First-principles data

## Au6Ba2InTl5 [Pm]
GGA-PBEsol results
average volume per atom: 25.0 Å³ per atom

## MoRe2Ti5 [Pmm2]
r²SCAN results
average volume per atom: 15.9 Å³ per atom

## ordered RbCl0.8I0.2 [I4/mmm]
GGA-PBEsol results
average volume per atom: 38.2 Å³ per atom

## Hf2In5Zn2Zr2 [Pm]
r²SCAN+SOC results
average volume per atom: 20.6 Å³ per atom

## IrRh8 [I4/mmm]
PET-OMAD-S (machine-learned potential) results
average volume per atom: 13.5 Å³ per atom

## LaPdSi [Fdd2]
GGA-PBEsol results
average volume per atom: 21.7 Å³ per atom

## Ag3Au3HgMg2 [Cm]
r²SCAN results
average volume per atom: 17.8 Å³ per atom

## ZrIr [Cmcm]
GGA-PBEsol results
average volume per atom: 17.9 Å³ per atom
observed: ZrIr (Pm-3m): volume 18.26 Å³/atom (diffraction)

## wolframite-type gallium orthotantalate
GGA-PBEsol results
average volume per atom: 10.6 Å³ per atom

## V3Co4Ga [Fmmm]
GGA-PBEsol results
remark: doubtful: it relaxed to a cell whose proportions differ from the given one's by over 8%
average volume per atom: 11.6 Å³ per atom

## Mo3Ta [C2/m]
PET-MAD-S 1.6 (machine-learned potential) results
average volume per atom: 16.2 Å³ per atom

## AuCaGaZn2 [Fmm2]
vdW-DF3-opt1 results
average volume per atom: 19.1 Å³ per atom